DFT results

With DFT (PBEsol), we obtain for AuBrCa2O2 (R-3m) a static dielectric constant ε0 of 9.3.
With DFT (PBEsol), we obtain for alpha-PbO2-type germania (+0.75% equibiaxial strain in (001)) a static dielectric constant ε0 of 14.7. In the lab, unstrained GeO2 (P42/mnm) shows a static permittivity of 14.5 (single crystal, in the basal plane, infrared reflectance).
Calculations on Cu2S3Si (Cmc2_1) (ε_[100] = -2%, uniaxial) with r2SCAN meta-GGA yield a static dielectric constant ε0 of 9.6.
Calculations on AgAuCs2S4Ti (C222) (external pressure of 1.5 GPa) with DFT (PBEsol) yield a static dielectric constant ε0 of 9.2.
Calculations on Cs2S3TeY2 (P3m1) (-1.5% equibiaxial strain in (0001)) with DFT (PBEsol) yield a static dielectric constant ε0 of 13.2.
Calculations on scandium gallium aluminum nitride (ScGaAl2N4) (Pmm2) (+2% equibiaxial strain in (001)) with DFT (PBEsol) yield a static dielectric constant ε0 of 10.6.
With DFT (PBEsol), we obtain for CCuNS (P6_3mc) (-0.5% equibiaxial strain in (10-10)) a static dielectric constant ε0 of 5.7.
Calculations on C2MgNa2O6 (R-3m) with DFT (PBEsol) yield a static dielectric constant ε0 of 9.1.
With DFT (PBEsol), we obtain for Al4NP2As (Pmm2) (remark: doubtful) a static dielectric constant ε0 of 12.9.
Calculations on Mg3S4Se2Zn3 (P3m1) with DFT (PBEsol) yield a static dielectric constant ε0 of 8.3.
With DFT (PBEsol), we obtain for Al2Ga3N3O3 (Pmm2) a static dielectric constant ε0 of 9.3.
Calculations on CaFHO (Pmn2_1) with r²SCAN+D3(BJ) yield a static dielectric constant ε0 of 6.7.
Calculations on lutetium lead oxide (Lu2Pb2O7) (Fd-3m) with r2SCAN meta-GGA yield a static dielectric constant ε0 of 22.1.
Calculations on MgV2O6 (C2/m) (+1.6% biaxial strain in the (001) plane, other dimensions held) with DFT (PBEsol) (remark: doubtful: this method may have relaxed the cell to another structure than the given one) yield a static dielectric constant ε0 of 12.7.
With r2SCAN meta-GGA, we obtain for AuAlSe2 (R-3m) (on the lattice of AuAlS2) a static dielectric constant ε0 of 9.6.
Calculations on Cs2NaInBr6 (Fm-3m) with r²SCAN+D3(BJ)-ATM yield a static dielectric constant ε0 of 7.8.
With DFT (PBEsol), we obtain for CsHNaP (P3m1) a static dielectric constant ε0 of 10.6.
Calculations on the Li-Hf-Rh-Pb compound LiHfRhPb (F-43m) with r2SCAN meta-GGA yield a static dielectric constant ε0 of 29.1.
Calculations on Ba2H2Se (I4/mmm) with DFT (PBEsol) yield a static dielectric constant ε0 of 13.2.
With DFT (PBEsol), we obtain for cadmium scandium indium oxide (Cd2Sc3InO8) (R-3m) ((0001) plane strained biaxially by -3.6%, remaining dimensions unchanged) a static dielectric constant ε0 of 12.8.
With r2SCAN meta-GGA, we obtain for Al4As2InP3 (R3m) (external pressure of 4.5 GPa) a static dielectric constant ε0 of 10.0.
Calculations on lutetium gold telluride (LuAuTe2) (R-3m) with DFT (PBEsol) (remark: doubtful) yield a static dielectric constant ε0 of 12.9.
With DFT (PBEsol), we obtain for strontium dialuminate (C2/c) (+1% equibiaxial strain in (001)) a static dielectric constant ε0 of 8.9.
With r2SCAN meta-GGA, we obtain for cesium sodium lithium selenide (Cs2NaLiSe2) (P-4m2) a static dielectric constant ε0 of 10.2.